Computed values

MACE-MPA-0 (machine-learned potential) run on tetragonal InPd2Mg3 in P4/mmm finished: elastic tensor component C44 = 35.27 GPa, Poisson's ratio (Voigt–Reuss–Hill average) = 0.319, polycrystalline P-wave velocity = 3.880 km s⁻¹, vt (polycrystal) = 2.002 km s⁻¹, θD from the mean sound velocity = 252.9 K
DFT-HSE06 run on monoclinic NiPt2Fe in C2/m finished: average volume per atom = 13.8 A^3/atom
PBEsol+DMFT run on CoNi in Pnma, (001) surface, 9.9 Å film finished: maximum long-time d-shell magnetic moment in the paramagnetic phase = 1.754 Bohr magnetons, largest instantaneous d-shell moment m_inst = 1.926 Bohr magnetons
PBEsol+DMFT run on YCo2Si2 in I4/mmm finished: maximum long-time d-shell magnetic moment in the paramagnetic phase = 0.143 Bohr magnetons, largest instantaneous d-shell moment m_inst = 1.374 Bohr magnetons
PET-OMAD-S (machine-learned potential) run on monoclinic Hg4CdSe2S3 in C2 finished: formation energy from the elements = -0.27 eV per atom
DFT-r2SCAN run on monoclinic Ag2Li3O4 in C2/m finished: formation energy from the elements = -1.14 eV per atom
DFT-PBEsol run on HfPt2Ni in P4/mmm, Sc substituting for Hf, 1 in 8 finished: substitution energy = -0.34 eV
DFT-PBEsol run on Co2NiAl3 in P4/mmm, neutral Al vacancy (next to 4 Co and 4 Ni), 24-atom cell finished: density of states within about 0.4 eV of the Fermi energy = 0.506 states/eV per atom
HSE12 run on trigonal LaLi2NaP2 in P-3m1 finished: theoretical minimum direct band gap = 1.950 eV
DFT-PBEsol run on monoclinic Ni8IrTa2 in C2/m (remark: doubtful: the average over energy may be far from the value at the Fermi level itself, and can even change the other way) finished: density of states within about 0.4 eV of the Fermi energy = 1.014 states/eV per atom
DFT-PBEsol run on tetragonal Al2InBN4 in P-42m, V_Al (q = 0), cell size N_atoms = 64 finished: theoretical widest DOS gap near the Fermi level EF = 1.430 eV, theoretical energy separation between the highest filled and lowest empty states = 0.000 eV
DFT-HSE06 run on Li4Sr3Ge2N6 in C2/m, C substituting for N (5-fold site), 1 in 18 finished: theoretical widest DOS gap near the Fermi level EF = 1.661 eV, theoretical energy separation between the highest filled and lowest empty states = 1.538 eV, net spin magnetic moment per cell = 1 Bohr magnetons, largest local magnetic moment (spin contribution) = 0.470 Bohr magnetons
DFT-HSE06 run on InAl3Sb4 in Cm, (010) surface, 8.9 Å film finished: theoretical minimum direct band gap = 1.771 eV
mBEEF run on orthorhombic Li4GeO4 in Cmcm finished: average volume per atom = 9.4 A^3/atom [experiment: volume = 9.60 Å³/atom (diffraction)]
DFT (LDA) run on tetragonal BiIn3Mg12 in P4/mmm, Bi_Mg (q = 0) (site 5 of 5), 32-atom supercell, referenced to the pure elements (remark: doubtful: it includes the strain energy of another functional's geometry) finished: formation enthalpy = 0.09 eV
r2SCAN+rVV10 run on SnHf3Se6Te2, Br_Te (next to 3 Hf) in a sheet, 1 in every 6 substituted finished: density of states within about 0.4 eV of the Fermi energy = 0.131 states/eV per atom
rVV10 run on half-Heusler ZrNiGe in F-43m, (110) surface, 10.3 Å film (remark: doubtful: it includes the strain energy of another functional's geometry) finished: γ_surf = 2.20 J m-2
PBEsol+DMFT run on LaFe4Al8 in I4/mmm finished: maximum long-time d-shell magnetic moment in the paramagnetic phase = 1.183 Bohr magnetons, largest instantaneous d-shell moment m_inst = 2.023 Bohr magnetons
r2SCAN+D3(BJ) run on monoclinic InLuI6 in C2, isolated sheet, 1 layer thick finished: theoretical minimum direct band gap = 2.188 eV
vdW-DF2 run on MnCrF5 in C2/c, Cd substituting for Cr, 25% Cd finished: net spin magnetic moment per cell = 28 Bohr magnetons, largest local magnetic moment (spin contribution) = 4.449 Bohr magnetons
PBEsol+D3(BJ) run on InGaSTe in Pm, neutral In vacancy (next to 1 In and 3 Te), 32-atom cell (remark: doubtful: the moment doesn't fit the electron count, so bands are partly filled on this k-mesh) finished: net spin magnetic moment per cell = 0.698 Bohr magnetons, largest local magnetic moment (spin contribution) = 0.106 Bohr magnetons
r2SCAN+rVV10 run on rhombohedral IrKF6 in R-3m (remark: doubtful) finished: me* = 5.65 m_e
DFT-HSE06 run on orthorhombic Cd3ZnBe4S2Te6 in Fmm2 finished: theoretical band gap = 2.06 eV
optPBE-vdW run on Mg2Rh5CoB2 in P4/mbm, neutral Mg vacancy, 40-atom cell, from the pure elements (remark: doubtful: it includes the strain energy of another functional's geometry) finished: formation enthalpy = 2.84 eV